DFT results

Calculations on Zr2NbVC2N2 in Pmm2 (1 + 1 superlattice) with HSE03+SOC yield a N(E) within ~0.4 eV of E_F of 0.295 states/eV per atom.

Calculations on Sr2Al2Sn3 in C2/m with DFT (r2SCAN) yield a N(E) within ~0.4 eV of E_F of 0.387 states/eV per atom.

Calculations on SnPbCdZnK₂Rb₂ in Cm (1 + 1 superlattice) with PET-MAD-S 1.6 (machine-learned potential) yield a heat of formation of -0.2 eV atom⁻¹.

With DFT (PBEsol), we obtain for VCoSe₃ in P2₁/m a calculated bandgap energy of 0.0 eV.

Calculations on TiNbCu4Al2 in P4/mmm (1 + 1 superlattice) with WC yield a N(E) within ~0.4 eV of E_F of 0.575 states/eV per atom, a spin polarization near the Fermi level of 1.86 % and a max. atomic spin moment m_s of 0.518 μ_B.

Calculations on AlB2-type CrB₂ in P6/mmm with HISS yield a N(E) within ~0.4 eV of E_F of 0.160 states/eV per atom, a spin polarization near the Fermi level of 13.02 % and a max. atomic spin moment m_s of 2.421 μ_B. In the lab, it shows an ordered moment of 0.5 μB (hexagonal C32 (AlB2-type), single crystal, for Cr, neutron scattering).

Calculations on purple plague (Al₂Au) with WC yield a heat of formation of -0.4 eV atom⁻¹. In experiments on Al2Au (Fm-3m), the formation enthalpy is -30.2 kcal/mol, or -0.437 eV/atom (298 K).

Calculations on PtCo₂Ti in P4/mmm with DFT (PBEsol) yield a calculated bandgap energy of 0.0 eV.

Calculations on FeRuNi2Au4 in P4mm (1 + 1 superlattice) with DFT (r2SCAN) (remark: doubtful: the cells may be in different spin or electronic states, so their differences needn't come from the stated change) yield a N(E) within ~0.4 eV of E_F of 0.678 states/eV per atom.

Calculations on InScK₂O₄ in P-6m2 (2 + 2 superlattice) with DFT (r2SCAN) yield an atomic volume of 14 A^3/atom.

Calculations on BiAgSrS₃ in P2₁/m with hybrid DFT (HSE06) yield a calculated bandgap energy of 1.9 eV.

Calculations on Ni₃PtFeMn in Pmmm (1 + 1 superlattice) with DFT-LDA yield a N(E) within ~0.4 eV of E_F of 1.446 states/eV per atom, a spin polarization near the Fermi level of -11.06 % and a max. atomic spin moment m_s of 2.877 μ_B.

With DFT (PBEsol), we obtain for ordered Zr₀.₅Ti₀.₅Si in Pmmm an atomic volume of 16 A^3/atom.

With DFT (r2SCAN), we obtain for CoNiPdInSb in Pmm2 (1 + 1 superlattice) a calculated bandgap energy of 0.0 eV.

With AM05, we obtain for Co₂Ta in Fd-3m (remark: doubtful: the smearing may have much effect on the result) a max. atomic spin moment m_s of 0.001 μ_B.

Calculations on CuLaSi in P6₃/mmc with optB88-vdW yield a N(E) within ~0.4 eV of E_F of 0.615 states/eV per atom.